Computed values

r2SCAN+rVV10 gives tetragonal ReMoS6 (P4/m) a mean density of states in a window of roughly ±0.2 eV centred on E_F of 0.338 states/eV per atom.
GGA-PBE predicts that Hf2Ti3Ni3Ga (P63/mcm) has a maximum local spin moment of 0.000 μB.
PET-MAD-S 1.6 (machine-learned potential) predicts that monoclinic ordered Sc0.5In0.5N (C2/m) has a lowest zone-centre optic mode frequency (negative when imaginary) of 130.7 cm-1.
vdW-DF-C09 predicts that cubic HfO2 has a volume of 10.7 Å³/atom. As measured, it has a volume of 11.15 Å³/atom (diffraction).
PW91 predicts that rhombohedral Pb5Sn2Si (R3m) has a mean density of states in a window of roughly ±0.2 eV centred on E_F of 0.268 states/eV per atom.
LAK predicts that C14 Cr2Ti has a mean density of states in a window of roughly ±0.4 eV centred on E_F of 0.642 states/eV per atom.
CHGNet 0.3.0+D3(BJ) (machine-learned potential) gives orthorhombic Sb2S3 (Pnma) (uniaxial [010] strain of +1.5%, laterally clamped) a lowest zone-centre optic mode frequency (negative when imaginary) of -36.52 cm-1.
PET-OMat-S (machine-learned potential) predicts that Co10Pd5Ni (Pm) has an enthalpy of formation of 0.04 eV/atom.
GGA-PBE predicts that orthorhombic Ga3InP3Sb (Pmm2) (+2.4% [100] uniaxial strain) has a mean density of states in a window of roughly ±0.2 eV centred on E_F of 0.012 states/eV per atom, an E_strained − E_unstrained of 3.953 meV atom⁻¹ and a uniaxial stress (tension positive) of 2.208 GPa.
WC predicts that Pb2FeNbO6 (Pmm2) has a maximum local spin moment of 3.826 μB. When PbFe0.5Nb0.5O3 (alloy, rhombohedral perovskite, R3) is measured, the ordered moment is 2.55 μB (polycrystal, for Fe, 4.2 K, neutron diffraction).
SCAN gives L21 Co2MnGe a net magnetization of 1.25 Bohr magnetons per atom. Experimentally, Co2MnGe (Fm-3m) has a saturation moment per atom of 1.232 μB.
PET-MAD-S 1.6 (machine-learned potential) predicts that TaRuCN (P4/mmm) has a lowest zone-centre optic mode frequency (negative when imaginary) of -140.4 cm-1.
PBE+U gives KNa4MnO4 (Pmn21) a net magnetization of 0.40 Bohr magnetons per atom.
PET-OMat-S+D3(BJ) (machine-learned potential) gives Al2PAs (Pmn21) a Debye temperature Θ_D from the average sound velocity of 442.3 K.
PBE+D3(BJ) gives monoclinic ZnGeO3 (C2/c) (+2.4% [001] uniaxial strain) a calculated lowest direct band-gap energy E_dir of 2.246 eV.
GGA-PBE predicts that tetragonal Cs2Mg2SbBi (P4mm) has a bulk modulus B of 15 GPa.
PW91 gives monoclinic PbSi3C4 (Cm) (with the lattice vectors of SnSi3C4) a hole conductivity effective mass (directional harmonic mean) of 0.688 m_e.
HSE06@PBE gives hexagonal Rb3Sb (P63/mmc) a calculated lowest direct band-gap energy E_dir of 0.744 eV. In the lab, Rb3Sb (cubic, Li3Bi type, Fm-3m) shows a band gap of 1.0 eV (p-type).
GGA-PBE predicts that rhombohedral Ga7P4As2Sb (R3m) has an enthalpy of formation of -0.32 eV/atom.
GGA-PBE gives orthorhombic Fe5Cs2Sb4 (Cmcm) an enthalpy of formation of 0.11 eV/atom.
GGA-PBEsol gives orthorhombic AlGaAsP (Pmm2) (at p = 3 GPa) a volume of 20.8 Å³/atom.
r²SCAN predicts that Zn2SSe (Cm) (-0.5% biaxial strain in the (100) plane) has a hole conductivity effective mass (directional harmonic mean) of 0.341 m_e.
HSE06@PBE gives trigonal MoWS2Se2 (P3m1) (+2% (0001) biaxial strain) a calculated band gap of 0.69 eV. Experiment gives MoWS2Se2 (alloy, P63/mmc) an optical gap of 1.74 eV (nanostructure, UV-Vis absorbance).
PBE+U predicts that trigonal V2Cs2Sb2O7 (P-3m1) has a volume of 22.5 Å³/atom.